First-principles data

DFT-PBE gives the (11-20) surface of Sn2GeSi in R3m (4.3 Å film, hydrogen-capped) an E<sub>vac</sub> − E<sub>VBM</sub> of 5.0 eV. Measurements on bulk CuInS2 (chalcopyrite, I-42d) find a band gap of 1.53 eV. DFT-HSE06 predicts that the (110) surface of chalcopyrite CuInS2 in I-42d (3.9 Å film) has a theoretical E<sub>g</sub> of 2.3 eV. DFT-r2SCAN gives the point defect Al<sub>i</sub><sup>0</sup> in AgCd<sub>2</sub>AlTe<sub>4</sub> in Pmm2 (32-atom simulation cell) a mean density of states in a window of roughly ±0.4 eV centred on E<sub>F</sub> of 0.113 states/eV per atom. DFT (LDA) gives a neutral S-on-Pb antisite in galena (PbS) in Fm-3m (32-atom cell) a M<sub>tot</sub> per cell of 2 μ_B and a maximum site-projected spin moment of 0.780 μ_B. DFT-PBE gives the (100) facet of Co<sub>3</sub>NiCu<sub>2</sub> in C2/m (film thickness 4.1 Å) a surface energy σ of 1.7 J/m^2. DFT-PBE predicts that the point defect O<sub>N</sub> in ε-triiron nitride (1/6 substitution) has a mean density of states in a window of roughly ±0.4 eV centred on E<sub>F</sub> of 0.872 states/eV per atom, a spin polarization around the Fermi energy of -41.37 %, a M<sub>tot</sub> per cell of 38.01 μ_B and a maximum site-projected spin moment of 2.403 μ_B. LDA (VWN) predicts that BiSbS<sub>3</sub> in P2<sub>1</sub>/m (remark: doubtful) has a hole effective mass m<sub>h</sub>* harmonically averaged over directions of 0.368 m_0. DFT-PBE gives the (110) facet of PdPtS<sub>2</sub> in Pmm2 (film thickness 6.0 Å) (remark: doubtful: it includes the strain energy of another functional's geometry) a surface energy σ of 0.6 J/m^2. PET-MAD-S 1.6 (machine-learned potential) predicts that the (110) facet of zinc-blende indium(III) antimonide (film thickness 9.2 Å) has a surface energy σ of 0.5 J/m^2. PET-OMAD-S+D3(BJ) (machine-learned potential) predicts that a two-dimensional (2D) nanosheet of In<sub>2</sub>SeS in Cm (layer number N = 1) has a cleavage energy of 0.5 J/m^2. DFT-PBE predicts that the (0001) surface of hcp Rh in P63/mmc (6.5 Å film) has a mean density of states in a window of roughly ±0.2 eV centred on E<sub>F</sub> of 2.079 states/eV per atom. DFT-PBEsol gives the point defect V<sub>Ti</sub><sup>0</sup> in Ti<sub>4</sub>Co<sub>7</sub>Ge<sub>6</sub> in Im-3m (relative to the pure elements, supercell of 34 atoms) an energy of formation of 2.9 eV. DFT-PBEsol predicts that Na2K2H3Cl in I4/mmm has a hole effective mass m<sub>h</sub>* harmonically averaged over directions of 1.111 m_0 and a highest Gamma-point phonon wavenumber of the calculated cell of 813.3 cm-1. optB88-vdW gives TaWS<sub>2</sub>Se<sub>2</sub> in P3m1 (remark: doubtful) a mean density of states in a window of roughly ±0.4 eV centred on E<sub>F</sub> of 0.345 states/eV per atom. DFT-r2SCAN gives ThFe<sub>2</sub>CSi in Cmcm a theoretical E<sub>g</sub> of 0.0 eV. PBE+D3(BJ) predicts that a two-dimensional (2D) nanosheet of BiSb<sub>3</sub>Se<sub>2</sub>Te<sub>4</sub> in Cm (layer number N = 1) has an EA of 4.3 eV. DFT-PBEsol predicts that the point defect C<sub>Ge</sub> (site 1 of 2) in SnGeTe<sub>2</sub> in R3m (1/8 substitution) has a cell length a of 4.274 Å, a length of lattice vector c of 42.83 Å, an average distance from the impurity site to the 6 nearest atoms of 2.874 Å and a change in average atomic volume of -1.465 %. As measured, SrTiO3 (I4/mcm) has a band gap of 3.22 eV (perovskite, single crystal, 8 K, photoluminescence). GW (G0W0@PBE) gives tetragonal SrTiO3 in I4/mcm a theoretical E<sub>g</sub> of 3.4 eV. DFT-PBEsol predicts that the (11-20) facet of CuInSe<sub>2</sub> (copper indium selenide) in R3m (film thickness 8.2 Å) has a surface energy σ of 0.3 J/m^2. DFT-HSE06 predicts that a two-dimensional (2D) nanosheet of Sn<sub>4</sub>S<sub>2</sub>TeSe (remark: doubtful) has an E<sub>vac</sub> − E<sub>VBM</sub> of 4.4 eV. HSE06@PBE gives the (11-20) facet of Zn<sub>2</sub>PI in P3m1 (film thickness 6.1 Å) a theoretical E<sub>g</sub> of 2.9 eV. DFT (LDA) predicts that rhombohedral BiGeSbTe4 in R3m has a polycrystalline shear modulus in the Voigt-Reuss-Hill approximation of 28.79 GPa, a VRH-averaged elastic modulus E of 70.48 GPa, an elastic stiffness constant C<sub>11</sub> of 90.79 GPa, an elastic stiffness constant C<sub>12</sub> of 19.92 GPa and an elastic stiffness constant C<sub>13</sub> of 28.38 GPa. PBE+D3(BJ) predicts that a two-dimensional (2D) nanosheet of ZrTiTe<sub>4</sub> in P2/m (3-layer slab) has a theoretical E<sub>g</sub> of 0.0 eV. DFT-PBE predicts that CrTiZrN<sub>3</sub> in Imm2 has a mean density of states in a window of roughly ±0.4 eV centred on E<sub>F</sub> of 0.383 states/eV per atom, a spin polarization around the Fermi energy of -9.98 % and a maximum site-projected spin moment of 2.411 μ_B.